DFT results

Task: estimate the PET-OMat-S (machine-learned potential) result for MoCoSi [F-43m].
Answer: mean atomic volume 14.2 A^3/atom

Task: estimate the SevenNet-0 (machine-learned potential) result for rhombohedral Co1 Cu1 [R-3m, #166].
Answer: mean atomic volume 11.4 A^3/atom

As measured, Sb2 Sn1 Te4 (R-3m) has a volume of 31.94 Å³/atom (diffraction).
Q: What does optB88-vdW give for rhombohedral Sb2 Sn1 Te4 [R-3m, #166]?
A: The mean atomic volume is 34.6 A^3/atom.

Experiment gives Ag5 Cl2 P1 S4 (Amm2) a volume of 21.53 Å³/atom (diffraction).
Task: estimate the MACE-MPA-0 (machine-learned potential) result for orthorhombic Ag5 Cl2 P1 S4 [Amm2, #38].
Answer: mean atomic volume 22.6 A^3/atom

As measured, Ag1 Li1 (Pm-3m) has a volume of 15.90 Å³/atom (diffraction).
Task: estimate the PW91 result for hexagonal Ag1 Li1 [P6₃/mmc, #194].
Answer: mean atomic volume 16.6 A^3/atom

Q: What does PET-OMAD-S (machine-learned potential) give for tetragonal Hf1 N3 Zr2 [I4/mmm, #139]?
A: The mean atomic volume is 11.6 A^3/atom.

When GaS (P63/mmc) is measured, the volume is 21.57 Å³/atom (diffraction).
Task: estimate the SevenNet-l3i5+D3(BJ) (machine-learned potential) result for hexagonal GaS (gallium monosulfide) [P6₃mc, #186].
Answer: mean atomic volume 21.4 A^3/atom

Q: What does MACE-MPA-0 (machine-learned potential) give for SnSi2S3O3 [P1]?
A: The mean atomic volume is 19.2 A^3/atom.